{"compound": "orthorhombic ScSeBr", "space_group": "Cmcm, No. 63", "method": "derived from a calculation of effective masses (r²SCAN on HSE06+D3's structure, without spin-orbit coupling)", "average in-plane hole effective mass (r2SCAN) [m_0]": 0.38}
{"compound": "trigonal CuNbCl6", "space_group": "P3, No. 143", "method": "r²SCAN+D4", "calculated electronic band gap [eV]": 0.9}
{"compound": "rhombohedral Rb3Lu2(AsO4)3", "space_group": "R-3c, No. 167", "method": "r²SCAN", "atomic volume [Å³/atom]": 17}
{"compound": "monoclinic antimony phosphate (SbPO4)", "space_group": "P21/m, No. 11", "method": "r²SCAN with independent particles and G0W0's gap", "independent-particle electronic dielectric constant": 3.10}
{"compound": "In2S3", "space_group": "I41md", "experiment": "In2S3 (I41/amd): band gap 2.12 eV (powder, optical characterisation)", "method": "HSE06", "calculated electronic band gap [eV]": 2.9}
{"compound": "orthorhombic ZrIBr", "space_group": "Pnma, No. 62", "method": "r²SCAN+rVV10", "mass density [g/cm3]": 5.71, "energy relative to competing phases [meV/atom]": -3, "E_coh [eV/atom]": 4.25}
{"compound": "KLiBr2", "space_group": "Cmc21", "method": "HSE06", "calculated electronic band gap [eV]": 5.7}
{"compound": "tetragonal ordered Hg0.2Zn0.8Te", "space_group": "I-4, No. 82", "system": "temperature: 300, bands: hse06, carriers: electrons, doping: 19", "method": "r²SCAN's bands fitted to HSE06's (with spin-orbit coupling)", "electronic band gap used (HSE06 hybrid functional, spin-orbit effects included) [eV]": 1.48}
{"compound": "hexagonal Ti2AsSe", "space_group": "P-6m2, No. 187", "method": "PBEsol", "logarithmic average phonon frequency ω_log [meV]": 18.6, "twice the first moment of the Eliashberg function α²F(ω) [meV²]": 168}
{"compound": "delta-zirconium dihydride", "experiment": "ZrH2 (I4/mmm): volume 9.25 Å³/atom (diffraction)", "method": "r²SCAN", "atomic volume [Å³/atom]": 9}
{"compound": "monoclinic lanthanum oxysulfate (La2O2(SO4))", "space_group": "C2/c, No. 15", "method": "r²SCAN, of the electrons alone, at long wavelengths", "linear birefringence": 0.073, "refraction index": 1.896}
{"compound": "cubic PtGaGe", "space_group": "F-43m, No. 216", "method": "PBE", "mass density [g/cm3]": 10.17, "energy relative to competing phases [meV/atom]": -18, "E_coh [eV/atom]": 4.44, "density of states at the Fermi level [per eV per atom]": 0.34}
{"compound": "cubic TlTaO3", "space_group": "Pm-3m, No. 221", "method": "r²SCAN+rVV10", "effective mass of electrons [m_0]": 0.47}
{"compound": "tetragonal Y2Zr2MoH6", "space_group": "I4/mmm, No. 139", "method": "PBEsol", "mass density [g/cm3]": 5.86, "density of states at the Fermi level [per eV per atom]": 0.47}
{"compound": "In2ONCl", "space_group": "R-3m", "method": "r²SCAN+rVV10", "atomic volume [Å³/atom]": 17}
{"compound": "hexagonal BaAgSb", "space_group": "P63/mmc, No. 194", "method": "r²SCAN", "mass density [g/cm3]": 6.38, "energy relative to competing phases [meV/atom]": -111, "E_coh [eV/atom]": 3.42}